Calculated properties

ZnNa2O2 in I4/mmm by PBEsol+D3(BJ) → V/N 13.5 Å³/atom
TaSi3C4 in P3m1 by MACE-MPA-0 (machine-learned potential) → V/N 11.5 Å³/atom
YLaC4 in Cmmm by PET-OMat-S (machine-learned potential) → V/N 15.6 Å³/atom
AlNaS2 in R3m by PET-MAD-S 1.6 (machine-learned potential) → V/N 18.2 Å³/atom
CuNi in Amm2 by HSE06 (remark: doubtful) → V/N 12.0 Å³/atom
AlSc2N3 in C2/m by PET-MAD-S 1.6 (machine-learned potential) → V/N 10.3 Å³/atom
SnCdPbTe3 in P3m1 by PET-OMAD-S (machine-learned potential) → V/N 30.3 Å³/atom
Al2GaInP4 in R3m by PET-MAD-S 1.6 (machine-learned potential) → V/N 21.7 Å³/atom
CrMn2Mo3V6 in Cmmm by HISS → V/N 12.8 Å³/atom
Sn2HfSe6 in P-3m1 by r2SCAN+D3(BJ) → V/N 26.0 Å³/atom
CSi5 in Imm2 by PET-OMAD-S (machine-learned potential) → V/N 16.2 Å³/atom
AlPtO4 in Cmmm by WC → V/N 9.9 Å³/atom
AlHgAgTe3 in Cm by PET-OMat-S+D3(BJ) (machine-learned potential) → V/N 31.7 Å³/atom
NbZrGe2Sb2 in P4mm by MS-PBEl → V/N 19.9 Å³/atom
alpha-Al4SiC4, +3% uniaxial deformation along [1-100] by r2SCAN → V/N 11.4 Å³/atom [experimental value: unstrained Al4SiC4 (P63mc): volume = 11.20 Å³/atom (298 K, diffraction)]
BaSrICl3 in R3m by PBEsol → V/N 33.8 Å³/atom
CuPt in Pmma by SevenNet-l3i5 (machine-learned potential) → V/N 13.8 Å³/atom
AlGaZn3 in P63mc by PBEsol → V/N 15.2 Å³/atom
GaIn3P2Sb2 in Cm by r2SCAN → V/N 28.6 Å³/atom
NiMo in Pmma by PBEsol → V/N 12.7 Å³/atom
NiPtIr2 in I-4m2 by r2SCAN → V/N 13.6 Å³/atom
Hg7Se6Te in R3m, at 0.5 GPa by r2SCAN → V/N 30.1 Å³/atom
In2CdGeSbAs3 in Cm by HSE06 → V/N 28.3 Å³/atom
ZnMg3SeTe3 in Cm by PBEsol → V/N 30.1 Å³/atom